CoSb3 (Im-3) by DFT-LDA → theoretical min. direct gap 0.29 eV; vs experimental value: band gap 0.23 eV (skutterudite)
CaB4O7 (P21/c, monoclinic) by PBE+D3 → theoretical min. direct gap 5.80 eV
CsErZnSe3 (Cmcm, orthorhombic) by HSE06 hybrid DFT (remark: 4f levels left out) → theoretical min. direct gap 3.15 eV; vs experimental value: optical gap 2.56 eV (for the face normal to the 10.9 Å axis, at an unstated temperature, by optical absorption, on a single crystal)
K2PdSe10 (Pbam, orthorhombic) by HSE06 hybrid DFT → theoretical min. direct gap 1.84 eV
GdMnO3 (Pnma, orthorhombic) by r2SCAN0 → theoretical min. direct gap 3.12 eV
K3NaSn3Se8 (P4/nbm, tetragonal) by r2SCAN+D3 → theoretical min. direct gap 1.89 eV
chalcopyrite CuAlS2, geometry: r2SCAN by r2SCANh → theoretical min. direct gap 3.00 eV; vs experimental value: band gap 3.46 eV (chalcopyrite)
beta-RuP4, geometry: r2SCAN by G0W0 from HSE06 → theoretical min. direct gap 2.03 eV; vs experimental value: band gap 0.64 eV (h, triclinic, powder, 400 to 550 K, thermal gap, twice the resistivity activation energy, resistivity vs temperature)
perovskite CaSnO3 by PBE0 → theoretical min. direct gap 5.06 eV
trigonal Te (P3121, trigonal), geometry from r2SCAN plus rVV10 nonlocal correlation by G0W0 from r2SCAN → theoretical min. direct gap 0.54 eV; vs experimental value: band gap 0.33 eV (hexagonal)
Bi3O4Cl (C2/c, monoclinic) by vdW-DF-cx → theoretical min. direct gap 1.47 eV
YAG (Y3Al5O12) (Ia-3d, cubic), geometry: r2SCAN by B3LYP → theoretical min. direct gap 6.64 eV; vs experimental value: band gap 6.6 eV (garnet)
IrSe2 (Pnma, orthorhombic), geometry: r2SCAN by G0W0 from HSE06 → theoretical min. direct gap 1.00 eV
Ca12Al14O33 (I-4, tetragonal), geometry: r2SCAN by PBE0 → theoretical min. direct gap 3.91 eV; vs experimental value: Ca12Al14O33 (I-43d): band gap 7.0 eV (stoichiometric insulating C12A7, approximate)
Al2W3O12 (Pbcn, orthorhombic) by B3LYP → theoretical min. direct gap 6.40 eV
Hg3Se2Br2 (C2/m), on the r2SCAN+rVV10 structure by DD-r2SCANH with spin-orbit coupling → theoretical min. direct gap 2.83 eV; vs experimental value: band gap 2.22 eV (direct)
MnPS3 (C2/m, monoclinic), geometry from r2SCAN plus rVV10 nonlocal correlation by B3LYP → theoretical min. direct gap 3.26 eV; vs experimental value: band gap 3.0 eV (monoclinic)
spinel Si3N4 by HSEsol → theoretical min. direct gap 4.79 eV; vs experimental value: band gap 4.85 eV (powder, soft X-ray emission and absorption)
vacancy-ordered double perovskite Rb2TeBr6 (Fm-3m, cubic), geometry from r2SCAN plus rVV10 nonlocal correlation by G0W0 from r2SCAN, plus r2SCAN's shift by spin-orbit coupling → theoretical min. direct gap 3.54 eV
α-Sb5O7I by RPBE (remark: it relaxed far from the starting structure) → theoretical min. direct gap 2.55 eV; vs experimental value: optical gap 3.3 eV (2MC, single crystal, 298 K, optical absorption edge)
H4B2O4 (P21/c) by vdW-DF2 → theoretical min. direct gap 4.87 eV
BaNiF4 (Cmc21, orthorhombic) by HSE06+D3 → theoretical min. direct gap 6.22 eV
Cs2ZnSn3Se8 (P212121), on the r2SCAN+rVV10 structure by PBE0 (remark: it relaxed far from the starting structure) → theoretical min. direct gap 2.67 eV; vs experimental value: band gap 2.12 eV (orthorhombic)
chalcopyrite CuGaS2 by rVV10 → theoretical min. direct gap 0.45 eV; vs experimental value: band gap 2.4 eV
LaCuOTe (P4/nmm, tetragonal) by RPBE → theoretical min. direct gap 1.27 eV; vs experimental value: band gap 2.31 eV (298 K, bulk sample)
hemimorphite (Zn4Si2O7(OH)2·H2O) by B3LYP → theoretical min. direct gap 5.59 eV
Cs2CuNbSe4 (Fddd, orthorhombic) by PBE0 → theoretical min. direct gap 3.63 eV
Pb7O4(BO3)Br3 (C2/c) by r2SCAN+rVV10 → theoretical min. direct gap 2.20 eV
KVO3 (Pbcm, orthorhombic) by r2SCAN0 → theoretical min. direct gap 5.88 eV; vs experimental value: band gap 3.1 eV (powder, 295 K, diffuse reflectance)
1T-ZrS2 (P-3m1, trigonal) by optB86b-vdW → theoretical min. direct gap 1.48 eV
Tl3AsSe3 (R3m, rhombohedral), geometry from r2SCAN plus rVV10 nonlocal correlation by LAK → theoretical min. direct gap 1.00 eV; vs experimental value: band gap 1.3 eV
zinc-blende AlAs by r2SCAN0 → theoretical min. direct gap 3.96 eV; vs experimental value: smallest direct gap 3.13 eV (Γ point)